Simulation summary

[DFT (r2SCAN)] orthorhombic ZrVP in #62, -1.5% biaxial strain in the (100) plane: distance from vanadium to the furthest atom in its first coordination sphere = 2.594 Å, εzz (z normal to the (100) plane) = 1.138 %
[DFT (r2SCAN)] monoclinic ordered SnS₀.₅Se₀.₂₅Te₀.₂₅ in #12, -0.5% biaxial strain in the (100) plane: unit-cell parameter a = 14.17 Å, b lattice parameter = 4.228 Å, c-axis length = 7.285 Å, crystal density = 5.751 g/cc, mean nearest-neighbor separation = 2.911 Å, minimum distance from Te to its nearest neighbors = 3.084 Å
[PBE0@PBE] triclinic ordered ZnSn₀.₅Si₀.₂₅Ge₀.₂₅N₂ in #1: calculated Eg = 3.0 eV
[Stillinger-Weber (force field)] Cd4Zn2S5Te in P3m1: volume per atom = 25 Å3/atom
[DFT-PBEsol] tetragonal KYZr₂O₆ in #123: volume per atom = 14 Å3/atom
[DFT-PBE] trigonal YScGaN₃ in #156, on the lattice of YScInN3: mean nearest-neighbor separation = 2.320 Å, mean bond length between the Ga site and its 6 nearest neighbours = 2.303 Å
[DFT-PBE] monoclinic Sc₂YLuO₆ in #6: formation energy = -3.5 eV per atom
[PET-MAD-S 1.6 (machine-learned potential)] hexagonal zinc telluride in #186: volume per atom = 29 Å3/atom [experiment: volume = 27.59 Å³/atom (diffraction)]
[DFT-PBE] tetragonal SrC2 in I4/mmm, +3% uniaxial strain along [001]: volume per atom = 20 Å3/atom [experiment: unstrained SrC2 (I4/mmm): volume = 19.09 Å³/atom (diffraction)]
[DFT-PBE] RbAu in Pm-3m, -3% biaxial strain in the (001) plane: strain energy Es = 5.220 meV/atom, half-trace of the in-plane stress tensor (compression negative) = -0.741 GPa
[vdW-DF-cx] rhombohedral ordered ZnS₀.₈Se₀.₂ in #160: volume per atom = 20 Å3/atom
[DFT-PBE] trigonal Al₂GaP₂As in #156, -1% uniaxial strain along [11-20]: unit-cell parameter a = 3.947 Å, c-axis length = 9.683 Å, crystal density = 3.334 g/cc, mean nearest-neighbor separation = 2.398 Å, minimum distance from P to its nearest neighbors = 2.387 Å, distance from phosphorus to the furthest atom in its first coordination sphere = 2.403 Å
[DFT-PBEsol] tetragonal Fe₅B₂P in #140, +4.5% biaxial strain in the (001) plane, other dimensions held (remark: doubtful): strain energy Es = 51.55 meV/atom
[PET-OMAD-S (machine-learned potential)] tetragonal tungsten triselenide in #129: second-order elastic constant C11 = 68.71 GPa, second-order elastic constant C12 = 56.43 GPa, second-order elastic constant C13 = 11.54 GPa, second-order elastic constant C33 = 12.81 GPa, second-order elastic constant C44 = -2.11 GPa
[SevenNet-0 (machine-learned potential)] monoclinic ordered Sc₀.₆₂₅Al₀.₁₂₅In₀.₂₅N in #3, -1.5% biaxial strain in the (001) plane: volume per atom = 11 Å3/atom
[DFT-PBE] monoclinic ordered Sc₀.₅In₀.₅N in #12, +1.6% uniaxial strain along [001], other dimensions held (remark: doubtful: the differences between the cells may be largely numerical noise or rounding): direction-averaged hole mass mh (harmonic mean) = 0.545 mₑ